Y3Ru2Au (P4/mmm); DFT (PBEsol); formation energy: -0.50 eV per atom
TaMoAsBi (Imm2, orthorhombic); DFT (PBEsol); volume: 20.5 Å³ per atom
Mg₃Pt₂Cd₂ (R3̄m, rhombohedral), with the lattice vectors of Mg₃Pt₂In₂; r2SCAN meta-GGA; bulk modulus: 87 GPa
Hf₂Zr₂CN₃ (P3m1, trigonal), (0001) plane strained biaxially by +1.5%; r2SCAN meta-GGA; volume: 12.3 Å³ per atom
Al₇PAs₄Sb₂ (R3m, rhombohedral); r2SCAN+D3(BJ)-ATM; volume: 24.0 Å³ per atom
NiGeO₃ (R32, rhombohedral), R32 ordering, 88% unlike pairs; rigid-ion Morse (force field) (remark: not the ground state); shear modulus (Hill average): 111.8 GPa; Young's modulus (Hill average): 289.1 GPa; highest zone-centre vibration of the computed cell: 884.0 cm⁻¹; energy relative to the R-3 order with 25% unlike pairs: 31.09 meV/atom; Poisson's ratio (Hill average): 0.293; longitudinal speed of sound in a polycrystal: 7.835 km/s
C₁₆H₁₁BrO (P2₁/c, monoclinic), pressurized to 1 GPa; PET-OMat-S+D3(BJ) (machine-learned potential); volume: 9.5 Å³ per atom; vs experiment: C16H11BrO (P21/c) at ambient pressure: volume = 10.64 Å³/atom (153 K, diffraction)
MgHf₄TiNi₆ (Imm2, orthorhombic), (001) plane strained biaxially by -1%; r2SCAN meta-GGA; volume: 15.0 Å³ per atom
Hg₂Pt₂Ga (P4/mbm, tetragonal); PET-OMat-S (machine-learned potential); energy relative to the Immm structure: 54.45 meV/atom
Mg₄NiPtS₈ (C2/m, monoclinic), +1.6% uniaxial strain parallel to [100]; r2SCAN meta-GGA; lattice constant a: 12.88 Å; lattice constant b: 7.056 Å; lattice constant c: 7.292 Å; density: 3.702 g/cm³; mean distance to the nearest neighbour: 2.376 Å; shortest distance from S to its first shell of neighbours: 2.300 Å
Pb₃MgSe₄ (R3̄m, rhombohedral); r2SCAN meta-GGA; hole mass (harmonic mean over directions): 0.176 m_e
Ta6V2Au (Immm); PET-OMAD-S (machine-learned potential) (remark: without LO-TO splitting); highest zone-center phonon: 233 cm⁻¹
PtZr3S6Se2 (R-3m); HSE06 hybrid DFT; lattice constant a: 7.498 Å; lattice constant c: 17.24 Å; density: 4.860 g/cm³; mean distance to the nearest neighbour: 2.502 Å; shortest distance from Se to its first shell of neighbours: 2.680 Å; longest distance from Se to its first shell of neighbours: 2.680 Å
SnSiTe₃ (P3̄1m, trigonal), (0001) plane strained biaxially by -0.75%; r2SCAN+rVV10; lattice constant a: 7.061 Å; lattice constant c: 7.261 Å; density: 5.610 g/cm³; mean distance to the nearest neighbour: 2.587 Å; shortest distance from Si to its first shell of neighbours: 2.328 Å; longest distance from Si to its first shell of neighbours: 2.512 Å
Mg₂CdSn₂S₅ (R3m, rhombohedral); SevenNet-0 (machine-learned potential); formation energy: -0.80 eV per atom
Li₂CuPS₄ (I4̄2m, tetragonal); DFT (PBEsol); formation energy: -0.72 eV per atom
Tl4CdHgSi2Te8 (P-42m); r2SCAN meta-GGA; calculated band gap: 0.87 eV
ordered In₀.₆Sc₀.₄N (C2/m, monoclinic); r2SCAN meta-GGA; hole mass (harmonic mean over directions): 0.461 m_e
FeAlO4 (I41md); DFT (PBEsol); volume: 8.9 Å³ per atom
CsMg₃ZnBiAs₂ (Pmm2, orthorhombic); r2SCAN meta-GGA; calculated band gap: 0.83 eV
HfV (Pm-3m), spins up-up-down-down; r2SCAN meta-GGA (remark: doubtful); energy relative to the parallel start: -105.5 meV per V atom
Mg₄Sc₅Ni (P4/mmm, tetragonal), +1% uniaxial strain parallel to [001]; OFR2; density of states within about 0.2 eV of the Fermi level: 0.944 states/eV per atom
Ga₄AlN₂As₃ (R3m, rhombohedral); r2SCAN meta-GGA; lattice constant a: 3.672 Å; lattice constant c: 45.53 Å; density: 5.235 g/cm³; mean distance to the nearest neighbour: 2.170 Å
OsIn3 (P42/mnm); r2SCAN+rVV10; hole mass (harmonic mean over directions): 0.612 m_e